First-principles data

L10 FePt (P4/mmm)
functional: SCAN+rVV10
net moment: 1.74 μB per atom
measured: net moment = 1.7 μB/atom

lutetium niobium sulfide LuNbS4 (C2/c, no. 15)
functional: SevenNet-0 (machine-learned potential)
volume: 21.3 Å³ per atom

CsCl-type PdY
functional: HSE06 hybrid DFT
density of states within about 0.2 eV of the Fermi level: 0.465 states/eV per atom
mean Fermi velocity: 9.467 10⁵ m/s

Bi2O9Si3 (P63/m, no. 176), +2.4% uniaxial strain along [1-100]
functional: M11
computed smallest direct gap: 10.72 eV

KBiSe2 (P4/mbm), on the lattice of KAuSe2
functional: SevenNet-0 (machine-learned potential)
elastic constant C11: 45.17 GPa
elastic constant C12: 14.40 GPa
elastic constant C13: 13.58 GPa
elastic constant C33: 64.53 GPa
elastic constant C44: -4.06 GPa

AlGaN2 (P3m1), -1.2% uniaxial strain along [0001]
functional: DFT (PBEsol)
lattice constant a: 3.154 Å
lattice constant c: 5.035 Å
density: 4.775 g/cm³
mean distance to the nearest neighbour: 1.903 Å
shortest distance from N to its first shell of neighbours: 1.889 Å
longest distance from N to its first shell of neighbours: 1.950 Å

GeSe2Sn (Pm, no. 6)
functional: r²SCAN+rVV10
remark: doubtful
mean electron mass: 0.33 electron masses

Rh-Co-Pt-Al compound Rh2Co3PtAl2 (Pmmm, no. 47)
functional: HISS
density of states within about 0.2 eV of the Fermi level: 0.242 states/eV per atom
spin polarisation near the Fermi level: -24.64 %
largest spin moment on one atom: 2.190 μB

KNbS3 (Amm2)
functional: HSE06 hybrid DFT
computed smallest direct gap: 1.637 eV

Ga5P2As3 (I-4m2), on the lattice of In5P2As3
functional: B3PW91
remark: doubtful: the run may have ended in a false, metastable or unconverged electronic or spin state
computed band gap: 0.42 eV
measured: unstrained GaAs0.6P0.4 (alloy, F-43m): band gap = 1.91 eV (300 K)

O (oxygen) (P41212, no. 92), at 2 GPa
functional: SCAN+rVV10
largest spin moment on one atom: 0.836 μB

Hf2PdS6 (P-1)
functional: HSE06+D3
remark: doubtful: two programs disagree under rev-vdW-DF2
hole mass (harmonic mean over directions): 1.130 m_e

hafnium tin platinum telluride HfSnPtTe6 (P3m1, no. 156)
functional: HSEsol
computed band gap: 0.00 eV

PtNb2Te6 (C2/m), at 2 GPa
functional: r²SCAN+rVV10
lattice constant a: 13.33 Å
lattice constant b: 3.540 Å
lattice constant c: 11.04 Å
density: 8.148 g/cm³
mean distance to the nearest neighbour: 2.707 Å
mean distance from the Te site to its 3 nearest neighbours: 2.783 Å

Pd-Au-Cu-Sn compound Pd4AuCuSn4 (Pm, no. 6), +3.6% uniaxial strain along [010]
functional: r2SCAN meta-GGA
volume: 19.2 Å³ per atom

Mn-Co-Sn compound Mn3CoSn4 (P4/mmm, no. 123)
functional: MACE-MPA-0 (machine-learned potential)
remark: doubtful: it relaxed to a cell whose proportions differ from the given one's by over 8%; without LO-TO splitting
top optical phonon: 140 cm⁻¹

Rh-In-Al compound Rh4InAl3 (P4/mmm, no. 123), -2% biaxial strain in the (001) plane
functional: AM05
density of states within about 0.2 eV of the Fermi level: 0.291 states/eV per atom

CdMgRh8Si2Zn4 (I4/mmm, no. 139)
functional: r2SCAN meta-GGA
volume: 13.6 Å³ per atom

Li3SeH (Pm-3m)
functional: DFT (PBEsol)
volume: 11.9 Å³ per atom

Pd-In compound PdIn5 (P4/mmm, no. 123)
functional: DFT-LDA
energy of formation: -0.19 eV per atom

La-Fe-Al compound LaFe4Al8 (I4/mmm, no. 139), -1.5% biaxial strain in the (001) plane
functional: AM05
net moment: 0.43 μB per atom

InGa3P2Sb2 (Cmm2), P1 order
functional: r2SCAN meta-GGA
volume: 25.7 Å³ per atom

CoB2O4 (cobalt metaborate) (C2/c, no. 15), spins up-down-up-down
functional: N12
net moment: 0.00 μB per atom

Y-Cu-Sn compound YCu2Sn2 (P4/nmm, no. 129)
functional: HSEsol
computed band gap: 0.00 eV